Computed values

We ran revPBE on Pb₂MnSr (P4/nmm, tetragonal) and found that its net magnetic moment is 0.00 μB per atom.
When Cu₂Na₂TeO₆ (C2/m, monoclinic) is calculated with PBEsol+U, the net magnetic moment is 0.00 μB per atom.
We ran PBE+D3(BJ) on ReTiSe₄ (P-6m2, hexagonal) and found that its net magnetic moment is 0.07 μB per atom.
When TaFeBa₂O₆ (P4/mmm, tetragonal) (-3% biaxial strain in the (001) plane) is calculated with rev-vdW-DF2+U (remark: not the ground state), the net magnetic moment is 0.50 μB per atom.
When V₂InScO₈ (P-3m1, trigonal) is calculated with r²SCAN, the net magnetic moment is 0.00 μB per atom.
When CuGaInO₄ (R3m, rhombohedral) is calculated with PBE, the net magnetic moment is 0.14 μB per atom.
We ran PBEsol on D019 Fe3Sn (P63/mmc) and found that its net magnetic moment is 1.72 μB per atom. As measured, Fe3Sn (P63/mmc) has a net moment of 1.7 μB/atom (at 2 K, by SQUID magnetometry, on a single crystal).
We ran PBE on a 2D sheet of MnPS₃ (-1.5% biaxial strain in its plane) and found that its net magnetic moment is 1.00 μB per atom.
We ran PBEsol on Fe₄TiLaSi₄ (C2/m, monoclinic) and found that its net magnetic moment is 0.04 μB per atom.
We ran PBEsol on Co3Ni4Cu (P3m1) (-2% biaxial strain in the (10-10) plane) and found that its net magnetic moment is 0.93 μB per atom.
We ran HSE06 on V₂STe₂ (P-6m2, hexagonal) (spins ferromagnetic) and found that its net magnetic moment is 0.21 μB per atom.
We ran optB86b-vdW on Co (Fm-3m) and found that its net magnetic moment is 1.62 μB per atom. Experiment gives it a saturation moment per atom of 1.7 μB (close-packed cubic).
We ran LDA on a 2D sheet of Cr₃Te₄ and found that its net magnetic moment is 1.43 μB per atom.
When FePO₄-II is calculated with revTPSS, the net magnetic moment is 0.83 μB per atom.
We ran HSE06@PBE on K2ReCl3Br3 (R3m) (+3% shear strain between [0001] and [1-100]) and found that its net magnetic moment is 0.33 μB per atom.
We ran r²SCAN on TaWCo (P3m1) (on the lattice of TaWMo) and found that its net magnetic moment is 0.72 μB per atom.